When Mn2ZnC (R-3m) is calculated with DFT-r2SCAN, the V/N is 11.3 Å³/atom.

When Sr3Cu3Ga (C2/m) is calculated with DFT-r2SCAN, the V/N is 26.4 Å³/atom.

We ran DFT-r2SCAN on LaNiAsO (P4/nmm, no. 129) and found that its V/N is 17.4 Å³/atom.

When Li3YTe3 (R-3, no. 148) is calculated with r2SCAN+rVV10, the V/N is 27.4 Å³/atom.

We ran r2SCAN+rVV10 on Cs2PdI2Br2 (Pmm2, no. 25) and found that its V/N is 44.6 Å³/atom.

When Ti3GeCN (P-3m1, no. 164) is calculated with DFT-r2SCAN, the V/N is 11.9 Å³/atom.

When CsMn5S8 (P1, no. 1) is calculated with DFT-r2SCAN, the V/N is 20.5 Å³/atom.

We ran DFT-r2SCAN on MgPd2Al2 (P4/mbm) and found that its V/N is 15.7 Å³/atom.

We ran r2SCAN+rVV10 on SrTa3Se6 (P6_3/mcm, no. 193) and found that its V/N is 24.5 Å³/atom.

When ordered PtGe0.5Si0.5 (Pmc2_1, no. 26) is calculated with DFT-r2SCAN, the V/N is 15.8 Å³/atom.

We ran r2SCAN+rVV10 on Pr2H2Br3Cl (P3m1, no. 156) and found that its V/N is 23.9 Å³/atom.

When Ba2Au3Zn4Ge (P-4m2, no. 115) is calculated with DFT-r2SCAN, the V/N is 22.5 Å³/atom.

We ran DFT-r2SCAN on Na2PbMgO4 (P2/m, no. 10) and found that its V/N is 12.1 Å³/atom.

When Bi6PuO12 (P-1) is calculated with r2SCAN+U, the V/N is 16.2 Å³/atom.

When LiPtIn2 (Fm-3m, no. 225) is calculated with DFT-r2SCAN, the V/N is 17.5 Å³/atom.

When Sn(SO4)2 (C2/m, no. 12) is calculated with r2SCAN+rVV10, the V/N is 12.9 Å³/atom.

We ran DFT-r2SCAN on HfZrMoZn (P4mm) and found that its V/N is 18.4 Å³/atom.

When C21H15FO (C2) is calculated with r2SCAN+rVV10, the V/N is 9.6 Å³/atom.

When BaCaCuO3 (C2/m, no. 12) is calculated with r2SCAN+U, the V/N is 14.6 Å³/atom.

When Na2SrP2S6·8H2O (C2/c) is calculated with r2SCAN+rVV10, the V/N is 12.4 Å³/atom. When it is measured, the volume is 12.73 Å³/atom (223 K, diffraction).

When Sr2NiAgAs2 (P-6m2, no. 187) is calculated with DFT-r2SCAN, the V/N is 23.4 Å³/atom.

When CuInZrS3 (P2_1/m, no. 11) is calculated with DFT-r2SCAN, the V/N is 22.1 Å³/atom.

We ran r2SCAN+rVV10 on C10H12MnN2O6 (C2/c, no. 15) and found that its V/N is 8.2 Å³/atom.

We ran DFT-r2SCAN on Y4CuIn (P21/m) and found that its V/N is 27.0 Å³/atom.

When Ca2Au2Bi (P4/mbm) is calculated with r2SCAN+rVV10, the V/N is 24.6 Å³/atom.

We ran DFT-r2SCAN on CoBiAs (P2_1/c, no. 14) and found that its V/N is 18.9 Å³/atom.

We ran r2SCAN+rVV10 on BiAlS3 (P2_1/c, no. 14) and found that its V/N is 23.6 Å³/atom.

We ran DFT-r2SCAN on K4PdO4 (I4/m, no. 87) and found that its V/N is 18.1 Å³/atom.

We ran DFT-r2SCAN on Ac2AgP2O (C2/m) and found that its V/N is 23.2 Å³/atom.

We ran r2SCAN+rVV10 on K2Sn5Cl12 (C2/m, no. 12) and found that its V/N is 28.9 Å³/atom.

We ran DFT-r2SCAN on Hf2Pt2InSb (I-42d, no. 122) and found that its V/N is 21.3 Å³/atom.

When Mg2PdAgAu4 (P4/mmm, no. 123) is calculated with DFT-r2SCAN, the V/N is 16.9 Å³/atom.